Sr2Cu2TeO6Br2 (P21/c): calculated and measured properties

Volume. Calculations give 17.75 Å³/atom with r2SCAN+U and 17.76 Å³/atom with r²SCAN. Measurements give 17.55 Å³/atom (291 K, diffraction).